Q: What does rVV10 give for WHf2S5Te in P3m1 (remark: without LO-TO splitting)?
A: The highest phonon wavenumber at q = 0 (without LO–TO splitting) is 389 cm⁻¹.

Q: What does r²SCAN give for layered LiCoO2 in R-3m (+3.6% uniaxial strain along [1-100]) (remark: without LO-TO splitting)?
A: The highest phonon wavenumber at q = 0 (without LO–TO splitting) is 599 cm⁻¹.
Experimentally, unstrained LiCoO2 (rhombohedral layered, R-3m) has a highest zone-centre phonon of 595 cm⁻¹ (Raman spectroscopy).